Simulation summary

Compound	Space group	System	Functional	Remark	Result	experiment
CSe<sub>2</sub>	Pa-3, No. 205	-	r²SCAN+D3(BJ)	without LO-TO splitting	top optical phonon 1315 cm-1	-
VNbC<sub>2</sub> (vanadium niobium carbide)	I4<sub>1</sub>/amd, No. 141	-	r²SCAN	-	density of states within about 0.2 eV of the Fermi level 0.503 states/eV per atom	-
Cd<sub>2</sub>Zn<sub>2</sub>S<sub>3</sub>Se	Amm2, No. 38	-	HSE06	-	mean electron mass 0.17 m_e	-
Ti<sub>2</sub>SnO<sub>6</sub> (titanium tin oxide)	Ima2, No. 46	-	r²SCAN	doubtful: two programs disagree under PBEsol	volume 18.3 Å³/atom	-
PbHfO3	R3m	-	HSE06	-	calculated band gap 4.13 eV	PbHfO3 (perovskite, Pbam): band gap = 3.4 eV (optical measurement)
CaZn2Sn	Fm-3m	-	r²SCAN	doubtful	mean Fermi velocity 7.034 10⁵ m/s	-
Ta<sub>2</sub>Ni intermetallic	P4/nmm, No. 129	-	vdW-DF-cx	-	density of states within about 0.2 eV of the Fermi level 0.911 states/eV per atom	-
HfZrV10	C2/m	+0.8% biaxial strain in the (001) plane	r²SCAN	without LO-TO splitting	top optical phonon 271 cm-1	-